r2SCAN meta-GGA run on YSc2In3N6 in P-3m1 (remark: without LO-TO splitting) finished: highest phonon wavenumber at q = 0 (without LO–TO splitting) = 629 cm^-1
PET-OMAD-S (machine-learned potential) run on Zr6Ge2Al in P-62m, No. 189 (remark: without LO-TO splitting) finished: highest phonon wavenumber at q = 0 (without LO–TO splitting) = 395 cm^-1
DFT (PBEsol) run on La2CuGa in Pmm2 (remark: without LO-TO splitting) finished: highest phonon wavenumber at q = 0 (without LO–TO splitting) = 171 cm^-1
PET-OMAD-S (machine-learned potential) run on HfNi2Ga in Fm-3m (remark: without LO-TO splitting) finished: highest phonon wavenumber at q = 0 (without LO–TO splitting) = 193 cm^-1
DFT (PBEsol) run on CaZrNb2B8 in Immm (remark: without LO-TO splitting) finished: highest phonon wavenumber at q = 0 (without LO–TO splitting) = 798 cm^-1
HSE06 hybrid DFT run on TiTaNbIr in F-43m, No. 216, (001) in-plane biaxial strain of -0.5% (remark: without LO-TO splitting) finished: highest phonon wavenumber at q = 0 (without LO–TO splitting) = 261 cm^-1
MEAM (force field) run on hcp iridium, (11-20) in-plane biaxial strain of +2.4% (remark: without LO-TO splitting) finished: highest phonon wavenumber at q = 0 (without LO–TO splitting) = 246 cm^-1
DFT (PBEsol) run on OsRuFe2P8 in C2/m, No. 12, uniaxial [001] strain of +2%, laterally clamped (remark: without LO-TO splitting) finished: highest phonon wavenumber at q = 0 (without LO–TO splitting) = 494 cm^-1
DFT (PBEsol) run on AgAu2TeSe3I in Cm (remark: without LO-TO splitting) finished: highest phonon wavenumber at q = 0 (without LO–TO splitting) = 213 cm^-1
DFT (PBEsol) run on Ag3In in P-6m2, No. 187 (remark: without LO-TO splitting) finished: highest phonon wavenumber at q = 0 (without LO–TO splitting) = 174 cm^-1
r2SCAN meta-GGA run on Li2AuCu3 in P4/mmm, No. 123, in the Pd2AuCu3 lattice (remark: without LO-TO splitting) finished: highest phonon wavenumber at q = 0 (without LO–TO splitting) = 388 cm^-1
r2SCAN meta-GGA run on HfPdSi in C2/m, No. 12 (remark: without LO-TO splitting) finished: highest phonon wavenumber at q = 0 (without LO–TO splitting) = 469 cm^-1
r2SCAN meta-GGA run on MgHgS2 in Cm (remark: without LO-TO splitting) finished: highest phonon wavenumber at q = 0 (without LO–TO splitting) = 347 cm^-1
WC run on AuLaO2 in R-3m, No. 166, in the AgLaO2 lattice (remark: without LO-TO splitting) finished: highest phonon wavenumber at q = 0 (without LO–TO splitting) = 606 cm^-1
DFT (PBEsol) run on CsCl-type MnPd, under +3.6% shear between [110] and [001] (remark: not the ground state; without LO-TO splitting) finished: highest phonon wavenumber at q = 0 (without LO–TO splitting) = 226 cm^-1
DFT (PBEsol) run on BaSr2ZrAl2O9 in P-3m1, No. 164, (0001) in-plane biaxial strain of +1% (remark: without LO-TO splitting) finished: highest phonon wavenumber at q = 0 (without LO–TO splitting) = 753 cm^-1
SevenNet-0 (machine-learned potential) run on ScRhIr2 in P4/mmm, No. 123 (remark: without LO-TO splitting) finished: highest phonon wavenumber at q = 0 (without LO–TO splitting) = 205 cm^-1
DFT-LDA run on infinite-layer SrCuO2 in P4/mmm, No. 123, (001) in-plane biaxial strain of -1.6% (remark: without LO-TO splitting) finished: highest phonon wavenumber at q = 0 (without LO–TO splitting) = 609 cm^-1 [lab value: unstrained SrCuO2 (Cmcm): highest zone-centre phonon = 580 cm⁻¹ (single crystal, polarized far-infrared reflectivity fit)]
DFT (PBEsol) run on CsAuCdSe2 in Cmme (remark: without LO-TO splitting) finished: highest phonon wavenumber at q = 0 (without LO–TO splitting) = 233 cm^-1
MACE-MPA-0 (machine-learned potential) run on Ti4TaW3Al2 in P4mm, No. 99 (remark: without LO-TO splitting) finished: highest phonon wavenumber at q = 0 (without LO–TO splitting) = 264 cm^-1
DFT (PBEsol) run on Ga2BSb3 in Imm2, No. 44 (remark: without LO-TO splitting) finished: highest phonon wavenumber at q = 0 (without LO–TO splitting) = 539 cm^-1
PET-OMAD-S (machine-learned potential) run on Nb2Zn in P4/nmm, No. 129 (remark: without LO-TO splitting) finished: highest phonon wavenumber at q = 0 (without LO–TO splitting) = 204 cm^-1
HSE06+D3(BJ) run on IBr in P21/c (remark: doubtful: it relaxed to a cell whose proportions differ from the given one's by over 8%; without LO-TO splitting) finished: highest phonon wavenumber at q = 0 (without LO–TO splitting) = 244 cm^-1
DFT (PBEsol) run on Mo2CuRuNi2Ga2 in C222, No. 21 (remark: without LO-TO splitting) finished: highest phonon wavenumber at q = 0 (without LO–TO splitting) = 283 cm^-1